DFT-PBE gives a (010) slab of orthorhombic InCd (Cmmm) (4.7 Å thick film) a theoretical band gap of 0.0 eV.
DFT-PBE gives cubic InLi3 (Fm-3m) a theoretical band gap of 0.0 eV.
HSE06@PBE gives a (100) slab of tetragonal CaLi2SiO4 (I-42m) (10.1 Å thick film) (remark: doubtful: the cell may not be fully relaxed) a theoretical band gap of 5.6 eV.
DFT-PBEsol predicts that Ge5Si (Imm2) has a theoretical band gap of 0.3 eV.
DFT-PBEsol gives Al3Ga3P2As3Sb (Cm) a theoretical band gap of 0.7 eV.
DFT-PBEsol gives the (001) surface of CsI3 (Pnma) (5.2 Å film) a theoretical band gap of 1.9 eV. In experiments on bulk CsI3 (Pnma), the band gap is 1.79 eV (single crystal).
DFT-HSE06 predicts that a (11-20) slab of rhombohedral ordered Cd0.5Hg0.5Se0.5Te0.5 (R3m) (6.7 Å thick film) has a theoretical band gap of 1.7 eV.
DFT-PBEsol gives a (110) slab of cubic TiMo (Pm-3m) (8.8 Å thick film) a theoretical band gap of 0.0 eV.
PW91 predicts that orthorhombic ordered K0.5Na0.5TaO3 (Pmm2) has a theoretical band gap of 2.2 eV.
PBE+D3(BJ) predicts that a (11-20) slab of trigonal Al3NP2 (P3m1) (5.4 Å thick film) has a theoretical band gap of 0.7 eV.
HSE06@PBE predicts that a 2D sheet of monoclinic MoSSe (Cm) (layer count 1) has a theoretical band gap of 2.2 eV. When MoSSe (P3m1) is measured, the optical gap is 1.78 eV (film, 1 layer, 0 K, photoluminescence of the neutral exciton).
HSE06@PBE gives Cs2SnBr2I4 (Imm2) a theoretical band gap of 1.0 eV. In experiments on Cs2SnBr2I4 (alloy, Fm-3m), the optical gap is 1.4 eV (film, UV-vis-NIR absorption edge).